Simulation summary

| Formula | Space group | System | expt. | Theory | Remark | Result |
|---|---|---|---|---|---|---|
| RbN3 (rubidium azide) | P4/mmm | - | RbN3 (I4/mcm): highest zone-centre phonon 2008 cm⁻¹ (infrared) | DFT (PBEsol) | without LO-TO splitting | highest zone-center phonon frequency 2159 cm-1 |
| TaPd2Ni intermetallic | P4/mmm | under biaxial strain of -1.2% in the (001) plane | - | HSE03 | without LO-TO splitting | highest zone-center phonon frequency 235 cm-1 |
| Zn3V2O8 | P-1 | - | Zn3V2O8 (Cmce): density 5 g/cm³ | r2SCAN meta-GGA | - | lattice constant a 5.247 Å; lattice constant b 5.276 Å; lattice constant c 6.722 Å; density 4.426 g/cm³; mean distance to the nearest neighbour 1.768 Å |
| Ni4PtAl5 intermetallic | P4/mmm | - | - | MACE-MPA-0 (machine-learned potential) | - | formation energy -0.72 eV/atom |
| Zr3O2S | P6_3/mmc | - | - | revTPSS | - | density of states within about 0.4 eV of the Fermi level 0.494 states/eV per atom |
| SrCr2C2 | I4/mmm | +0.5% biaxial strain in the (001) plane | - | HSE06 hybrid DFT | - | calculated band gap 0.00 eV |
| SrHOI | P6_3mc | under an applied pressure of 6 GPa | - | DFT (PBEsol) | without LO-TO splitting | highest zone-center phonon frequency 3554 cm-1 |
| zinc cadmium antimonide (ZnCdSb4) | Pc | - | - | HSE06 hybrid DFT | - | calculated band gap 1.18 eV |
| Sc4Se3STe2 | C2 | under biaxial strain of -2% in the (010) plane | - | r2SCAN meta-GGA | - | static dielectric constant 19.8 |
| ZrCo3Si2 | P6/mmm | - | - | HISS | - | lowest optical phonon at the zone centre (negative if imaginary) -59.07 cm⁻¹ |
| In2Ga2STe3 | P3m1 | +3% (0001) biaxial strain, out-of-plane dimension fixed | - | r2SCAN+D3(BJ) | - | calculated band gap 0.43 eV |
| cesium lithium iodide (Cs2Li3I5) | C2/m | - | - | DFT (PBEsol) | - | mean electron effective mass 0.31 m_e |
| Gd3KNa2S6 | C2/m | - | - | r2SCAN meta-GGA | - | transverse speed of sound in a polycrystal 2.653 km/s; elastic Debye temperature 301.4 K |
| AgPdP | F-43m | - | - | MACE-MPA-0 (machine-learned potential) | - | bulk modulus 97 GPa |
| In4As3Sb | R3m | - | - | r2SCAN meta-GGA | - | lattice constant a 4.399 Å; lattice constant c 43.16 Å; density 5.549 g/cm³; mean distance to the nearest neighbour 2.665 Å; shortest distance from As to its first shell of neighbours 2.638 Å; longest distance from As to its first shell of neighbours 2.676 Å |
| L12 NiPt3 | Pm-3m | - | - | r2SCAN+rVV10 | - | density of states within about 0.2 eV of the Fermi level 1.317 states/eV per atom; mean Fermi velocity 3.264 10⁵ m/s; largest spin moment on one atom 1.020 μB |